TiHf2NbSi4 [Pmmm] by MACE-MPA-0 (machine-learned potential) => shear modulus (Hill average) 48.47 GPa, Young's modulus (Hill average) 129.9 GPa
monoclinic Ge<sub>2</sub>O<sub>6</sub>Sn [C2], +1.2% biaxial strain in the (001) plane by PET-OMat-S (machine-learned potential) => energy relative to the unstrained cell 0.738 meV/atom, mean in-plane stress, positive in tension 0.611 GPa
rhombohedral In<sub>2</sub>N<sub>5</sub>Sc<sub>2</sub>Y [R-3m], -1% biaxial strain in the (11-20) plane by MACE-MPA-0 (machine-learned potential) => energy relative to the unstrained cell 2.558 meV/atom, mean in-plane stress, positive in tension -3.286 GPa
tetragonal O<sub>2</sub>SnZn [P4/nmm] by PBE+D3(BJ) => volume 14.8 Å³/atom
tetragonal CoIrNi<sub>2</sub>Si<sub>8</sub> [P4mm] by PW91 => density of states within about 0.4 eV of the Fermi level 0.232 states/eV per atom
orthorhombic CoNiPdPt [Pmmm] by PET-OMat-S (machine-learned potential) (remark: without LO-TO splitting) => highest zone-center phonon frequency 227 cm-1
rhombohedral C<sub>2</sub>MoN<sub>3</sub>Nb<sub>4</sub> [R-3m], at 5 GPa by LDA (remark: doubtful: the k-mesh, or the interpolation on it, may be too coarse) => density of states within about 0.2 eV of the Fermi level 0.492 states/eV per atom
monoclinic nickel diarsenide (NiAs<sub>2</sub>) [C2/c] by r2SCANh (remark: doubtful: the k-points may have missed a band edge, or a crossing of bands) => calculated band gap 1.03 eV; vs lab value: NiAs2 (β, rammelsbergite, marcasite type, Pnnm): band gap = 0.05 eV (ceramic, thermal gap, approximate, from data at 400-500 K, resistivity vs temperature)
tetragonal CaO<sub>6</sub>SrZr<sub>2</sub> [P4/mmm] by SevenNet-l3i5 (machine-learned potential) => formation energy -3.12 eV/atom
tetragonal strontium titanate (SrTiO<sub>3</sub>) [P4mm] by GW (G0W0 from LDA) => calculated band gap 3.45 eV; vs lab value: SrTiO3 (perovskite, Pm-3m): band gap = 3.3 eV
bismuth telluride (Bi<sub>2</sub>Te<sub>3</sub>), free-standing 2D crystal by LDA => lowest optical phonon at the zone centre (negative if imaginary) 40.89 cm⁻¹
PtSn4-type IrSn<sub>4</sub>, +0.75% biaxial strain in the (001) plane by MACE-MPA-0 (machine-learned potential) => volume 23.8 Å³/atom; vs lab value: unstrained IrSn4 (I41/acd): volume = 22.66 Å³/atom (diffraction)